Sc2ZrPd (P4/mmm), +1% biaxial strain in the (001) plane, other dimensions held by PET-OMAD-S (machine-learned potential) => elastic strain energy 2.298 meV/atom, average in-plane normal stress (+ tensile, − compressive) 1.811 GPa
ScPd₆Sn₂ (#189) by r2SCAN => volume 16.8 Å^3/atom
Ti₂TaVN₂ (#99) by PBEsol => incompressibility 239 GPa
C₂H₄N₂Se₂ (#14) by HSE06+D3 => volume 13.9 Å^3/atom
Sn₂TeSe₆ (#162) by r²SCAN+D3(BJ) => ρ_calc 5.752 g/cm^3, mean distance to the closest neighbouring atom 2.728 Å, unit-cell parameter a 6.691 Å, lattice parameter c 6.246 Å, Se-site bond length averaged over the 3 nearest neighbours 2.747 Å
MnP-type molybdenum monoarsenide, under uniaxial strain of +1.5% in the [010] direction, other dimensions fixed by HSE06 => calculated bandgap 0.00 eV
thortveitite (scandium disilicate), 2.5 GPa by r2SCAN => volume 11.4 Å^3/atom [measured: Sc2Si2O7 (C2/m) at ambient pressure: volume 11.47 Å³/atom (diffraction)]
Ag₃CuRu₂ (#38), (001) in-plane biaxial strain of -1.5% by PBEsol => volume 14.6 Å^3/atom
Ni₃AuIn₂ (#191), (0001) in-plane biaxial strain of -2.4% by r2SCAN => volume 16.1 Å^3/atom
KCdInCl₆ (#149) by DD-r²SCANH => calculated bandgap 6.91 eV
SmSF (#129), 12 GPa by HSE06 => largest local magnetic moment (spin contribution) 4.913 μB
Co₃Zn₂B₂ (#65), spins antiparallel between neighbouring (001) planes by HISS (remark: doubtful: the cell isn't fully relaxed) => magnetic moment per atom 0.00 Bohr magnetons per atom